Computed values

With r²SCAN+SOC, we obtain for Au substituting for Cu in Zr4CuAs (P4/mcc) (1 in 4) an average DOS within approximately ±0.4 eV of the Fermi level of 0.800 states/eV per atom.
With hybrid DFT (HSE06), we obtain for the (100) surface of CaPtCuGa2 (P4/nmm) (8.5 Å film) an E_vac − EF of 3.9 eV.
Calculations on the Al5MgSc4 (110) surface (No. 123) (6.7 Å slab) with DFT (PBEsol) yield a surface energy per unit area of 1.3 J m⁻².
Calculations on CrIr3Mn2Ti6 (No. 65) with PET-OMat-S (machine-learned potential) yield a polycrystalline transverse sound velocity of 3.056 km s⁻¹ and a ΘD (elastic) of 419.3 K.
Calculations on the Ba2F6Mg (10-10) surface (No. 164) (14.9 Å slab) with hybrid DFT (HSE06) yield a calculated smallest direct gap of 6.790 eV.
With DFT-LDA, we obtain for HfS6VZr (No. 8) a magnetic moment of 0.1 μB per atom.
With DFT (r2SCAN), we obtain for the Cd4HgSSe4 (100) surface (No. 44) (6.4 Å slab) a surface energy per unit area of 0.4 J m⁻².
Calculations on Ga3InP2Sb2 (No. 5) with PBEsol+D3(BJ) (remark: doubtful: it includes the strain energy of another functional's geometry) yield a ΔHf of -0.1 eV atom⁻¹.
Calculations on W replacing Mo (11-fold site) in Al8Mo3 (No. 12) (sublattice concentration 1/9) with hybrid DFT (HSE06) yield a substitution energy of 0.7 eV.
Calculations on Re substituting for Pd in Pd (Fm-3m) (1 in 27) with r²SCAN+D3(BJ)-ATM yield a substitution energy of -0.1 eV.
Calculations on a neutral missing Gd atom in Cu4GdIn (No. 216) (calculated in a cell of 24 atoms) with DFT (r2SCAN) (remark: doubtful) yield a M_tot per cell of 21.48 Bohr magnetons and a largest local spin magnetic moment μ_spin of 6.830 Bohr magnetons.
Calculations on the (100) surface of strontium trisulfide (SrS3) (No. 113) (16.6 Å slab) with r²SCAN+D4 (remark: doubtful: it includes the strain energy of another functional's geometry) yield a surface energy per unit area of 0.5 J m⁻².
Measurements on PbPo (Fm-3m) find a = 6.59 Å (diffraction) and a density of 9.6 g/cm³ (halite). Calculations on rock-salt lead polonide with DFT (r2SCAN) yield a lattice parameter a of 6.667 Å, a ρ_calc of 9.329 g/cc, an average nearest-neighbor distance of 3.333 Å and a closest atom–atom distance of 3.333 Å.
With DFT (r2SCAN), we obtain for the Au2CuGaSc4 (11-20) surface (No. 166) (11.7 Å slab) an average nearest-neighbor distance of 2.800 Å, a z_max − z_min of the slab's atomic positions of 9.977 Å and a closest atom–atom distance of 2.699 Å.
Calculations on the As3Cd4Na (11-20) surface (No. 166) (11.1 Å slab) with r²SCAN+D3(BJ) yield an average DOS within approximately ±0.2 eV of the Fermi level of 0.053 states/eV per atom.
Calculations on Br replacing Te in Hf5Te4 (No. 87) (sublattice concentration 1/12) with AM05 yield an average DOS within approximately ±0.4 eV of the Fermi level of 0.554 states/eV per atom.